DFT results

At the PBEsol level, tetragonal O₆SrTa₂ in P4/mmm, no. 123 (compare: structure) shows a V_0 (PBEsol) of 13.63 Å3/atom and an E_f (PBEsol) of -3.070 eV per atom. In experiments on O6SrTa2 (Pnma), the volume is 13.12 Å³/atom (diffraction).

According to PBEsol, cubic AlH₆LiNa₂ in Fm3̄m, no. 225 (compare: elements) has a V_0 (PBEsol) of 9.66 Å3/atom and an E_f (PBEsol) of -0.246 eV per atom.

According to PBEsol, hexagonal BaBiCu in P6₃/mmc, no. 194 (compare: mixture) has a V_0 (PBEsol) of 29.65 Å3/atom and an E_f (PBEsol) of -0.556 eV per atom. Measurements on it find a volume of 30.43 Å³/atom (diffraction).

At the PBEsol level, cubic Cu₃LiO₄ in Pm3̄n, no. 223 (compare: mixture) shows a V_0 (PBEsol) of 9.45 Å3/atom, an E_f (PBEsol) of -0.879 eV per atom and a largest magnetic moment on any atom in GGA-PBEsol of 0.00 μ_B.

According to PBEsol, monoclinic CdPbSe₄Tl₂ in C2, no. 5 (compare: mixture) has a V_0 (PBEsol) of 26.37 Å3/atom and an E_f (PBEsol) of -0.342 eV per atom.

According to PBEsol, hexagonal Bi₅MgPr₃ in P6₃/mcm, no. 193 (compare: mixture) (remark: 4f levels left out) has a V_0 (PBEsol) of 29.00 Å3/atom and an E_f (PBEsol) of -0.705 eV per atom.

At the PBEsol level, orthorhombic GeHfNi in Pnma, no. 62 (compare: structure) shows a V_0 (PBEsol) of 14.90 Å3/atom and an E_f (PBEsol) of -0.805 eV per atom.

According to PBEsol, K2NaIF2 in P4/mmm (compare: mixture) has a V_0 (PBEsol) of 22.95 Å3/atom and an E_f (PBEsol) of -2.272 eV per atom.

At the PBEsol level, hexagonal C₂VW in P6₃/mmc, no. 194 (compare: mixture) shows a V_0 (PBEsol) of 9.60 Å3/atom and an E_f (PBEsol) of -0.383 eV per atom.

According to PBEsol, alpha-O₂Pt in P3̄m1, no. 164 (compare: structure) has a V_0 (PBEsol) of 12.60 Å3/atom and an E_f (PBEsol) of -0.536 eV per atom. When O2Pt (phase not stated) is measured, the formation enthalpy is -133.98 kJ/mol (298 K).

At the PBEsol level, orthorhombic Bi₃Ni in Pnma, no. 62 (compare: mixture) shows a V_0 (PBEsol) of 25.43 Å3/atom and an E_f (PBEsol) of -0.060 eV per atom. As measured, it has a formation enthalpy of -8.001 kJ/mol (298.15 K, solution calorimetry in liquid Bi).

According to PBEsol, cubic Cu₂LiSi in Fm3̄m, no. 225 (compare: elements) has a V_0 (PBEsol) of 11.45 Å3/atom and an E_f (PBEsol) of -0.252 eV per atom. Experiment gives it a volume of 12.04 Å³/atom (diffraction).

According to PBEsol, rhombohedral CuF₃ in R3̄c, no. 167 (compare: mixture) has a V_0 (PBEsol) of 11.57 Å3/atom, an E_f (PBEsol) of -1.351 eV per atom and a largest magnetic moment on any atom in GGA-PBEsol of 0.79 μ_B.

According to PBEsol, orthorhombic AlO₄P in Fddd, no. 70 (compare: structure) has a V_0 (PBEsol) of 21.03 Å3/atom and an E_f (PBEsol) of -2.675 eV per atom. In experiments on AlO4P (P3221), the volume is 12.88 Å³/atom (298 K, diffraction) and the formation enthalpy is -1734 kJ/mol (298.15 K, HF solution calorimetry of Juza et al.).

At the PBEsol level, rhombohedral MnO₃Pb in R3̄m, no. 166 (compare: structure) shows a V_0 (PBEsol) of 13.09 Å3/atom, an E_f (PBEsol) of -1.491 eV per atom and a largest magnetic moment on any atom in GGA-PBEsol of 2.33 μ_B.

At the PBEsol level, trigonal Al₂Ba₂LaNbO₉ in P3̄m1, no. 164 (compare: mixture) shows a V_0 (PBEsol) of 11.95 Å3/atom and an E_f (PBEsol) of -3.129 eV per atom.

According to PBEsol, ScRh3B in Pm-3m (compare: mixture) has a V_0 (PBEsol) of 13.49 Å3/atom and an E_f (PBEsol) of -0.759 eV per atom. Measurements on it find a volume of 13.56 Å³/atom (diffraction).

At the PBEsol level, monoclinic NaO₅SiV in C2/c, no. 15 (compare: mixture) shows a V_0 (PBEsol) of 10.69 Å3/atom and an E_f (PBEsol) of -2.451 eV per atom.

According to PBEsol, LaIr3B2 in P6/mmm (compare: mixture) has a V_0 (PBEsol) of 13.65 Å3/atom and an E_f (PBEsol) of -0.654 eV per atom. In experiments on it, the volume is 13.82 Å³/atom (diffraction).

According to PBEsol, full-Heusler Fe₂SiTi (compare: mixture) has a V_0 (PBEsol) of 11.13 Å3/atom and an E_f (PBEsol) of -0.776 eV per atom.

According to PBEsol, hexagonal B₄TiY in P6/mmm, no. 191 (compare: mixture) has a V_0 (PBEsol) of 9.95 Å3/atom and an E_f (PBEsol) of -0.858 eV per atom.

According to PBEsol, orthorhombic C₂Cr₂V in Cmcm, no. 63 (compare: mixture) has a V_0 (PBEsol) of 8.95 Å3/atom, an E_f (PBEsol) of -0.278 eV per atom and a largest magnetic moment on any atom in GGA-PBEsol of 0.00 μ_B. In experiments on it, the volume is 9.27 Å³/atom (diffraction).

At the PBEsol level, tetragonal CaCu₂S₂ in I4₁/amd, no. 141 (compare: structure) shows a V_0 (PBEsol) of 18.93 Å3/atom and an E_f (PBEsol) of -0.899 eV per atom.

According to PBEsol, cubic CdF₆Zr in Fm3̄m, no. 225 (compare: mixture) has a V_0 (PBEsol) of 18.85 Å3/atom and an E_f (PBEsol) of -3.152 eV per atom.